First-principles data

- Ba3Sn2 in P4/mbm: DFT-r2SCAN (remark: the magnetic order is undecided) maximum local moment m_max 0.08 μB, saturation magnetic polarisation J_s 0.02 T, absolute spin polarisation at the Fermi level 31 %
- wolframite-type MoMnO₄: DFT-HSE06 maximum local moment m_max 4.15 μB, saturation magnetic polarisation J_s 0.00 T, energy by which FM order is favored over the best competing order -13 meV per magnetic atom
- MnZnSi₂O₆ in C2/c: DFT-r2SCAN maximum local moment m_max 4.19 μB, saturation magnetic polarisation J_s 0.00 T, energy by which FM order is favored over the best competing order -2 meV per magnetic atom
- β-V₂Cu₂O₇: r2SCAN+U maximum local moment m_max 0.72 μB, saturation magnetic polarisation J_s 0.00 T, energy by which FM order is favored over the best competing order -8 meV per magnetic atom [lab value: V2Cu2O7 (Fdd2): ordered moment 0.93 μB (for Cu, neutron diffraction)]